First-principles data

rev-vdW-DF2 run on InI (space group Cmcm) finished: volume = 37.0 Å³/atom [experiment: volume 37.20 Å³/atom (diffraction)]
DFT (PBEsol) run on Nb4C3N2 (space group C2/m) finished: volume = 11.6 Å³/atom
DFT (r2SCAN) run on TlBiTe2 (space group R-3m) finished: volume = 35.7 Å³/atom
DFT (PBEsol) run on YLu (space group R-3m) finished: volume = 28.9 Å³/atom
DFT-LDA run on Zr3GeO8 (space group I-42m) finished: volume = 10.6 Å³/atom [experiment: volume 10.91 Å³/atom (diffraction)]
PBE+D3(BJ) run on ordered SnS1.5Se0.5 (space group Pm) finished: volume = 23.3 Å³/atom
DFT (PBE) run on Ge2BiSbSe5 (space group Cm) finished: volume = 28.3 Å³/atom
DFT (PBEsol) run on Co3Pd2 (space group I4/mmm) finished: volume = 12.2 Å³/atom
MACE-MPA-0 (machine-learned potential) run on tetragonal TiSrO3 finished: volume = 12.2 Å³/atom [experiment: volume 11.84 Å³/atom (diffraction)]
GFN1-xTB (tight binding) run on ordered GaP0.5As0.5 (space group Pmn21) finished: volume = 23.2 Å³/atom
DFT-LDA run on Sc2S2Se (space group I-4m2) finished: volume = 22.8 Å³/atom
revPBE run on Hf3As2S3 (space group P-62m) finished: volume = 21.1 Å³/atom
DFT (PBE) run on C-type Lu2Si2O7 finished: volume = 12.7 Å³/atom [experiment: volume 12.51 Å³/atom (293 K, diffraction)]
revPBE run on InAlO3 (space group R32) finished: volume = 11.0 Å³/atom
Stillinger-Weber (force field) run on ordered Hg0.5Zn0.5Se (space group R3m) finished: volume = 25.3 Å³/atom
MACE-MPA-0+D3(BJ) (machine-learned potential) run on InGa2Al2P5 (space group Pm) finished: volume = 21.3 Å³/atom
MACE-MPA-0 (machine-learned potential) run on alpha-ZrSi finished: volume = 17.6 Å³/atom [experiment: volume 17.41 Å³/atom (diffraction)]
PET-OMat-S (machine-learned potential) run on NiCoIrSi6 (space group P3m1) finished: volume = 13.9 Å³/atom
DFT (PBE) run on Au3Ti (space group I4/mmm) finished: volume = 17.3 Å³/atom
PBE+D3(BJ) run on ordered SnS0.5Se1.5 (space group Pm) finished: volume = 24.8 Å³/atom
SevenNet-l3i5 (machine-learned potential) run on HfPbAg2Se4 (space group C2) finished: volume = 31.2 Å³/atom
PBE+D3(BJ) run on HfSnSe4 (space group P2/m) finished: volume = 25.1 Å³/atom
DFT (r2SCAN) run on PdTeSe (space group P3m1) finished: volume = 22.5 Å³/atom
revPBE run on GaYO3 (space group R32) finished: volume = 12.7 Å³/atom